First-principles data

BaCuSn3 [I4mm] was studied in r²SCAN (remark: without LO-TO splitting), where its highest phonon wavenumber at q = 0 (without LO–TO splitting) equals 166 cm-1. MgCd2ZnTe4 [Amm2] was studied in DD-PBE0, where its computed E$_g$ (direct) equals 1.879 eV. InNb$_2$Hf$_2$ [I4/mmm, tetragonal] was studied in HSE12+SOC, where its density of states within about 0.4 eV of the Fermi energy equals 0.664 states/eV per atom. Within r²SCAN+D3(BJ), ScAs$_3$Se$_4$Te$_2$ [Cm, monoclinic] is found to have an avg. 1NN shell distance (As site) of 2.771 Å. TaGe [I41md] (on the lattice of TaP) was studied in r²SCAN (remark: without LO-TO splitting), where its highest phonon wavenumber at q = 0 (without LO–TO splitting) equals 314 cm-1. Within PBEsol, Al$_4$PAs$_2$Sb [R3m, rhombohedral] is found to have a polycrystalline shear wave velocity of 3.219 km/s and a Debye characteristic temperature from elastic data of 371.4 K. Within LDA, InAuZr [F$\bar{4}$3m, cubic] (on the lattice of TiAuIn) is found to have a computed band gap of 0.55 eV. bismuthinite (bismuth trisulfide) [Pnma, orthorhombic] (-0.75% biaxial strain in the (100) plane) was studied in r²SCAN+D3(BJ), where its computed E$_g$ (direct) equals 1.674 eV. In experiments on Bi2S3 (Pnma), the smallest direct gap is 1.7 eV (electrodeposited film). Within r²SCAN, PtBaS [P6$_3$/mmc, hexagonal] is found to have a ΔH$_f$ of -1.32 eV atom⁻¹. Within LDA, AgCsPo [P4/nmm, tetragonal] (remark: without LO-TO splitting) is found to have a highest phonon wavenumber at q = 0 (without LO–TO splitting) of 101 cm-1. LaPO$_4$ (lanthanum orthophosphate) [I4$_1$/a, tetragonal] was studied in SevenNet-l3i5 (machine-learned potential), where its V/N equals 12.6 Å3/atom. In experiments on LaPO4 (P21/c), the volume is 12.79 Å³/atom (diffraction). Within HSE12s, AlSrN [P4/nmm, tetragonal] is found to have a lowest optical phonon frequency at Γ (imaginary shown as negative) of 97.93 cm-1.